PBE predicts that the Ni2O3 (0001) surface [R-3c] (t_film = 6.6 Å) has a specific surface energy of 0.80 J/m2. When TiBr3 (P-1) is measured, the volume is 27.89 Å³/atom (diffraction). PBE+D3(BJ) predicts that TiBr3 [P-1] has an average volume per atom of 26.5 Å³ per atom. Measurements on ZnS (phase not stated) find an ionisation energy of 7.5 eV. PBEsol predicts that the wurtzite ZnS (11-20) surface [P63mc] (t_film = 3.8 Å) has a VBM depth below vacuum of 6.31 eV. PBE gives the (001) surface of α-Sr2VO4 [I4/mmm] (12.8 Å film) a workfunction of 1.89 eV.